Simulation summary

| formula | symmetry | case | measured | theory | remark | result |
|---|---|---|---|---|---|---|
| NiVF8 | Pc | - | - | r2SCAN+U | the magnetic order is undecided | total magnetic moment per atom 0.10 μ_B/atom |
| TaRe2B | Cmcm | - | - | GGA-PBE | - | density 17.68 g/cc; energy above the lowest-energy combination of other phases 22 meV/atom; cohesive energy 7.93 eV per atom; DOS at the Fermi level 0.30 per eV per atom |
| NbFe6Ga6 | P6/mmm | - | - | r²SCAN | - | density 7.92 g/cc; energy above the lowest-energy combination of other phases 24 meV/atom; cohesive energy 4.13 eV per atom; DOS at the Fermi level 0.56 per eV per atom |
| AuInP2 | C222_1 | - | - | r²SCAN | - | computed energy band gap 1.80 eV |
| KAlH4 | P3_221 | metal: K, role: anode, start: crystal | - | r²SCAN | - | K storage capacity down to 0.05 V 1402 mAh/g; ΔV/V0 after K uptake to a lower cutoff of 0.05 V 93 % |
| LiRhTl2 | Fm-3m | - | - | derived from the RPA on formation and cohesion (on PBEsol's orbitals) | - | ΔEf per Li atom (RPA) -0.56 eV |
| LaSbF8 | Cccm | - | - | GGA-PBEsol | - | computed minimum direct band gap 4.60 eV |
| Li2ZrAu | F-43m | - | - | r²SCAN | - | enthalpy of formation -0.24 eV per atom |
| Rh3Be4 | I4/mmm | - | - | r²SCAN | - | enthalpy of formation -0.59 eV per atom |
| Cs3AgSi5 | Imm2 | - | - | r²SCAN | - | enthalpy of formation -0.01 eV per atom |
| Hf2TcCu | Fm-3m | - | - | r²SCAN | - | V/N 17.0 Å^3/atom |
| Co5Pt | R32 | transition: Curie | - | PBE linear response, mean field | - | Curie temperature TC in the mean-field approximation (linear-response method) 1861 K |
| Nb2V4ZnAl | Pmmm | - | - | r²SCAN | - | enthalpy of formation -0.07 eV per atom |
| KMoF4 | P2_1/c | - | - | r2SCAN+U | - | V/N 16.3 Å^3/atom |
| MoMn4SiB2 | I4/mcm | - | - | r²SCAN | - | V/N 11.3 Å^3/atom |
| vacancy-ordered double perovskite Rb2SnCl6 | - | - | - | r²SCAN | - | ε∞ (r2SCAN) 2.74 |
| NiSe4S2Br2 | P-1 | - | - | r2SCAN+rVV10 | - | density 4.37 g/cc; energy above the lowest-energy combination of other phases 102 meV/atom; cohesive energy 2.89 eV per atom |
| Co8PdPt | P4/m | - | - | r²SCAN | - | V/N 11.8 Å^3/atom |
| Cs2PdF4 | I4/mmm | - | - | HSE | - | computed energy band gap 4.57 eV |
| NiVO3 | Cmcm | - | - | r2SCAN+U | - | density 3.82 g/cc |
| CeNi2Sn2 | I4/mmm | - | - | r²SCAN | - | total magnetic moment per atom 0.01 μ_B/atom |
| NaLiTe | P-62m | - | - | HSEsol | - | total magnetic moment per atom 0.00 μ_B/atom |
| LaRh3B2 | P6/mmm | - | - | the RPA on formation and cohesion (on PBEsol's orbitals) | - | RPA formation energy -0.65 eV per atom |
| NaAg(CN)2 | C2/c | - | volume 17.61 Å³/atom (diffraction) | HSE | - | V/N 18.6 Å^3/atom |